Computed values

When RhSc (Pm-3m) is measured, the formation enthalpy is -189 kJ/mol.
Task: estimate the HSE06+D3 result for CsCl-type RhSc.
Answer: heat of formation -1.30 eV atom⁻¹

Task: estimate the r²SCAN+rVV10, corrected for spin-orbit coupling result for PbAg7P3S12 [P21/c].
Answer: heat of formation -0.29 eV atom⁻¹

Experiment gives AlPd (phase not stated) a formation enthalpy of -180 kJ/mol.
Q: What does vdW-DF-cx give for CsCl-type AlPd?
A: The heat of formation is -0.88 eV atom⁻¹.

As measured, RhY (Pm-3m) has a formation enthalpy of -152.2 kJ/mol (powder, direct synthesis calorimetry at 1473 K).
Q: What does PBE+D3 give for B2 RhY?
A: The heat of formation is -0.84 eV atom⁻¹.

Q: What does vdW-DF-cx give for Nb3CuO8 [P21/c]?
A: The heat of formation is -2.44 eV atom⁻¹.

Experiment gives Cr5B3 (I4/mcm) a formation enthalpy of -248.9 kJ/mol (tetragonal, 298 K).
Task: estimate the RPBE result for Cr5B3 [I4/mcm].
Answer: heat of formation -0.40 eV atom⁻¹

Experimentally, CeN (Fm-3m) has a formation enthalpy of -78.2 kcal/mol (298 K).
Q: What does DFT-LDA give for NaCl-type cerium nitride?
A: The heat of formation is -1.69 eV atom⁻¹.

Task: estimate the PBE0 result for Heusler MnRu2Ge.
Answer: heat of formation -0.45 eV atom⁻¹

Q: What does GGA-PBE give for manganese tetraboride (MnB4) [P21/c]?
A: The heat of formation is -0.29 eV atom⁻¹.

Q: What does vdW-DF-cx give for SrGeO3 [Pm-3m]?
A: The heat of formation is -2.39 eV atom⁻¹.

Q: What does r²SCAN give for Y-124 (Y124)?
A: The heat of formation is -1.90 eV atom⁻¹.

Q: What does r²SCAN+rVV10 give for matlockite-type BaClF [P4/nmm]?
A: The heat of formation is -3.71 eV atom⁻¹.

In experiments on NiLa3 (Pnma), the formation enthalpy is -52.1 kJ/mol.
Q: What does r²SCAN+rVV10 give for NiLa3 [Pnma]?
A: The heat of formation is -0.16 eV atom⁻¹.

Experimentally, CuTe (Pmmn) has a formation enthalpy of -23.5 kJ/mol (give or take 0.016, at 298 K, from the electromotive force of cells).
Task: estimate the vdW-DF-cx result for orthorhombic copper monotelluride.
Answer: heat of formation -0.04 eV atom⁻¹

Q: What does LAK give for mixed-valence perovskite AuCsBr3?
A: The heat of formation is -1.07 eV atom⁻¹.

As measured, SrTiO3 (Pm-3m) has a formation enthalpy of -1672.4 kJ/mol (298 K).
Task: estimate the MS2 result for cubic STO.
Answer: heat of formation -3.28 eV atom⁻¹

Q: What does GGA-PBE give for In4Ba5Te4S7 [Imm2]?
A: The heat of formation is -1.32 eV atom⁻¹.

As measured, KOH (P21/m) has a formation enthalpy of -424.8 kJ/mol (298 K).
Task: estimate the B3LYP result for potassium hydroxide (KOH) [P21/c].
Answer: heat of formation -1.42 eV atom⁻¹

Experimentally, CrB2 (P6/mmm) has a formation enthalpy of -130 kJ/mol (298 K).
Q: What does r²SCAN+rVV10 give for AlB2-type CrB2 [P6/mmm]?
A: The heat of formation is -0.36 eV atom⁻¹.

Q: What does r²SCAN+D3 give for cesium tetrachlorocuprate (Cs2CuCl4) [Pnma]?
A: The heat of formation is -1.70 eV atom⁻¹.

Task: estimate the revPBE result for Cu2BaGeS4 [P3121].
Answer: heat of formation -0.78 eV atom⁻¹

Task: estimate the optB88-vdW result for Zn2MoO7Te [P21].
Answer: heat of formation -1.72 eV atom⁻¹

In experiments on MnCl2 (R-3m), the formation enthalpy is -481.4 kJ/mol (298 K, quoted from the National Bureau of Standards tables).
Task: estimate the optB88-vdW result for scacchite (MnCl2) [R-3m].
Answer: heat of formation -1.31 eV atom⁻¹

Task: estimate the HSEsol result for rock-salt TmTe [Fm-3m] (4f electrons in the valence).
Answer: heat of formation -1.83 eV atom⁻¹

Task: estimate the B3LYP result for CsCl-type ZnTm.
Answer: heat of formation -0.39 eV atom⁻¹

Q: What does vdW-DF-cx give for skutterudite rhodium triarsenide?
A: The heat of formation is -0.42 eV atom⁻¹.

Task: estimate the optB88-vdW result for lanthanum tritelluride (LaTe3) [Cmcm].
Answer: heat of formation -1.11 eV atom⁻¹

In experiments on PdTe2 (P-3m1), the formation enthalpy is -75.75 kJ/mol (298.15 K, solution calorimetry).
Task: estimate the rVV10 result for palladium ditelluride (PdTe2) [P-3m1].
Answer: heat of formation -0.28 eV atom⁻¹

Experiment gives PbSO4 (Pnma) a formation enthalpy of -919.94 kJ/mol (anglesite, 298 K).
Q: What does LAK give for anglesite (lead(II) sulfate)?
A: The heat of formation is -1.67 eV atom⁻¹.

Q: What does r²SCAN+rVV10 give for BiVO8Se2 [P21/c]?
A: The heat of formation is -1.48 eV atom⁻¹.

Q: What does B3LYP give for holmium diboride (HoB2) [P6/mmm]?
A: The heat of formation is -0.59 eV atom⁻¹.

Q: What does r²SCAN0 give for ScSI [Pmmn]?
A: The heat of formation is -2.00 eV atom⁻¹.